Simulation summary

PET-OMat-S (machine-learned potential) predicts that SnWS4 (Imma) has a bulk modulus K of 32 GPa.

As measured, unstrained AlN (P63mc) has a volume of 10.43 Å³/atom (diffraction). MEAM (force field) gives cubic AlN (F-43m) (uniaxially strained by +1.6% along [111]) an atomic volume of 10.5 Å^3/atom.

PBE0@PBE predicts that SnPN3 (Amm2) has a calculated smallest valence-to-conduction band gap at the same k-point of 3.453 eV.

DFT-PBE predicts that FeHfSr2O6 (Fm-3m) has a calculated band-gap energy of 0.00 eV.

PET-MAD-S 1.6 (machine-learned potential) gives HfBaGe2Cl (Cc) (uniaxially strained by -2.4% along [100]) a strain energy of 2.999 meV per atom and a uniaxial stress (+ tensile, − compressive) of -1.570 GPa.

PET-OMat-S+D3(BJ) (machine-learned potential) gives an isolated sheet of HfTe2 (remark: without LO-TO splitting) a highest-frequency Γ mode without LO–TO splitting of 178 1/cm.

GFN1-xTB (tight binding) predicts that In2PAs (P-4m2) (+2% biaxial strain in the (100) plane) has a minimum optical phonon frequency ω_min at the Γ point (imaginary modes negative) of 40.14 1/cm.

As measured, FeCo (Pm-3m) has a volume of 11.66 Å³/atom (diffraction). EAM (force field) gives FeCo (Pmm2) an atomic volume of 11.4 Å^3/atom.

Experiment gives YLaO3 (Pnma) a static permittivity of 29 (film, La2O3 and Y2O3 combined 1:1). DFT-r2SCAN predicts that YLaO3 (P-3m1) (biaxially strained by +3.6% in the (0001) plane) has a low-frequency dielectric constant of 32.6.

DFT-PBE gives MnCdS2 (Cm) (uniaxially strained by +1.2% along [100]) (remark: doubtful) a hole effective mass mh* harmonically averaged over directions of 0.871 m_e.

DFT-r2SCAN gives CdZn2Te3 (P3m1) (remark: without LO-TO splitting) a highest-frequency Γ mode without LO–TO splitting of 185 1/cm.

PBE+D3(BJ) gives Mn5SbO12 (C2/m) (+3.6% biaxial strain in (001), no Poisson relaxation) a mean nearest-neighbour distance of 1.973 Å, a shortest center-to-vertex distance in the O coordination polyhedron of 1.962 Å and a d_max from O to its first coordination shell of 2.073 Å.

DFT-PBEsol predicts that VHfN2 (P4/mmm) (↑↓↑↓ spin stacking of (110) planes) has an atomic volume of 10.2 Å^3/atom.

r2SCAN+D3(BJ) predicts that V6Na3N11 (P4bm) (biaxially strained by +2.4% in the (100) plane) has a hole effective mass mh* harmonically averaged over directions of 1.754 m_e.

PBE+D3(BJ) predicts that Ga2B4N5As (P3m1) (at 0.5 GPa) has an atomic volume of 10.7 Å^3/atom.

DFT-PBE predicts that Al3InZn2O8 (Cm) (remark: doubtful) has a hole effective mass mh* harmonically averaged over directions of 2.055 m_e.

MACE-MPA-0 (machine-learned potential) predicts that a sheet of VNbS4 has a ΔEf of -0.93 eV per atom.

DFT-PBEsol gives Ruddlesden-Popper ZrSr2O4 (I4/mmm) (-4.5% biaxial strain in (001), no Poisson relaxation) (remark: doubtful) a hole effective mass mh* harmonically averaged over directions of 1.261 m_e.

r2SCAN+rVV10 gives AlTaZrC (P63mc) (remark: doubtful: it includes the strain energy of another functional's geometry) an energy relative to the ordered P-3m1 structure of -43.58 meV per atom.

DFT-r2SCAN predicts that PbSe2O5 (P21/c) (uniaxially strained by -1.5% along [010]) has a hole effective mass mh* harmonically averaged over directions of 1.534 m_e, a strain energy of 1.009 meV per atom and a uniaxial stress (+ tensile, − compressive) of -1.135 GPa.

Experiment gives Co (P63/mmc) a plasma energy of 3.97 eV (Drude fit by eye to infrared optical constants) and a product of resistivity and mean free path of 12.2 10⁻¹⁶ Ω m² (film, by Fuchs' model, Fuchs-Sondheimer fit of resistivity against thickness). Experiment gives Co (cubic close-packed (fcc), nanocrystalline, Fm-3m) an ordered moment of 1.8 μB (film, 21.6 nm, for Co, 300 K, SQUID magnetometry). DFT-PBE predicts that face-centered cubic Co (moments aligned ferromagnetically) has a D(E) averaged from about 0.4 eV below to about 0.4 eV above EF of 1.142 states/eV per atom, a spin polarisation in the vicinity of the Fermi level of -69.26 %, a largest on-site spin moment of 1.677 μ_B, a direction-averaged ωp of 7.452 eV and a ρ × λ (directional average) of 4.572 10⁻¹⁶ Ω m².

DFT-PBE predicts that WMoCo6 (P-6m2) (-0.8% biaxial strain in the (11-20) plane) has a magnetization M of 0.22 μB/atom.

DFT-r2SCAN predicts that RbAu5 (P6/mmm) has a ΔEf of -0.22 eV per atom.

DFT-PBEsol gives AlF3 (Pm-3m) (biaxially strained by +2% in the (001) plane) a strain energy of 9.375 meV per atom and a mean in-plane normal stress in the tension-positive convention of 6.129 GPa.